| Formula | Symmetry | System | Theory | Remark | Result | experiment |
|---|---|---|---|---|---|---|
| Cd3ZnI8 | - | 2D sheet | HSE06@PBE | - | ionization potential (IP) 6.6 eV | - |
| bulk Janus 3R-MoSSe | - | - | PBE+D3(BJ) | - | ΔEf -0.8 eV/atom | - |
| SiGe | #40 | +1.6% [100] uniaxial strain, lateral dimensions fixed | LDA | - | calculated VBM–CBM gap 0.4 eV | Si0.5Ge0.5 (alloy, amorphous): optical gap = 1.43 eV (film, hydrogenated a-Si,Ge:H, about 50 at.% Ge, magnetron sputtered, Tauc plot) |
| Cu4Cd4AsP3 | #215 | lattice fixed to that of Cu4Zn4AsP3 | PBE | - | electronic DOS in a window of about ±0.4 eV centered on the Fermi energy 0.061 states/eV per atom | - |
| hexaiododisilane | #12 | lattice fixed to that of SiBr3 | rev-vdW-DF2 | - | lowest optical phonon frequency at Γ (imaginary shown as negative) 32.03 1/cm | - |
| Ge7S3Se4 | R3m | R3m order with 29% unlike pairs | r2SCAN | doubtful: it includes the strain energy of another functional's geometry | ΔEf -0.2 eV/atom | - |
| Sn2S3Se | #156 | - | MACE-MPA-0+D3(BJ) (machine-learned potential) | - | compression modulus 38 GPa | - |
| Nb2Ru3Co3 | #115 | - | PET-OMat-S (machine-learned potential) | - | ΔEf -0.1 eV/atom | - |
| TaAl | P4/mmm | -1% uniaxial strain along [001] | PBEsol | without LO-TO splitting | highest optical phonon frequency at Γ 311 1/cm | - |
| tantalum ditelluride | #194 | - | PBE+D3(BJ) | - | electronic DOS in a window of about ±0.2 eV centered on the Fermi energy 0.759 states/eV per atom; isotropically averaged Drude plasma energy 3.023 eV; free-carrier plasma energy in the ab plane 3.435 eV; Drude plasma frequency for light polarized along c 1.954 eV; direction-averaged ρλ 18.47 10⁻¹⁶ Ω m²; basal-plane ρλ 14.38 10⁻¹⁶ Ω m² | TaTe2 (C2/m): plasma energy = 2.83 eV (in the basal plane, 300 K, ab-plane reflectance) |
| wurtzite gallium(III) arsenide | #186 | - | PBEsol | - | mean nearest-neighbour distance 2.448 Å; cell length a 3.990 Å; lattice parameter c 6.573 Å; average distance from the Ga site to its 4 nearest neighbors 2.451 Å | a = 3.989, c = 6.564 Å (powder) |
| indium bismuthide | #71 | +1% [100] uniaxial strain, lateral dimensions fixed | PBEsol | doubtful | strain energy 1.035 meV/atom | - |